First-principles data

When Mg3Ga3N5 (R-3m) is calculated with DFT-HSE06, the V/N is 12 Å³/atom. We ran r2SCAN+rVV10 on NaCu₂Sn (#164) and found that its V/N is 20 Å³/atom. When Hf12Ti35P (Amm2) is calculated with DFT-r2SCAN, the V/N is 18 Å³/atom. We ran r2SCAN+rVV10 on Cd14SnTe16 (I-42m) and found that its V/N is 35 Å³/atom. When Rb₂AgBiSe₄ (#70) is calculated with r2SCAN+rVV10, the V/N is 31 Å³/atom. When LuHfN₂ (#141) is calculated with DFT-r2SCAN, the V/N is 12 Å³/atom. When Sc₂Ni₂In (#65) is calculated with DFT-r2SCAN, the V/N is 17 Å³/atom. When LiHgVO4 (Imma) is calculated with r2SCAN+U, the V/N is 12 Å³/atom. When LaCuO3 (R-3c) is calculated with DFT-r2SCAN, the V/N is 11 Å³/atom. Experimentally, it has a volume of 11.54 Å³/atom (diffraction). When CuBi (Pmma) is calculated with optB86b-vdW, the V/N is 22 Å³/atom. We ran r2SCAN+rVV10 on Mg₃In₇Te₈ (#166) and found that its V/N is 31 Å³/atom. We ran DFT-r2SCAN on Ag₃MgAu₆Al₂O₆ (#8) and found that its V/N is 13 Å³/atom. When Ba₂Pd₆Si (#71) is calculated with DFT-r2SCAN, the V/N is 20 Å³/atom. When Mg₃OsI₈ (#186) is calculated with HSE06+D3, the V/N is 31 Å³/atom. We ran DFT-r2SCAN on NbPt (#47) and found that its V/N is 17 Å³/atom. We ran DFT-r2SCAN on K₂Li₂TiO₄ (#14) and found that its V/N is 14 Å³/atom.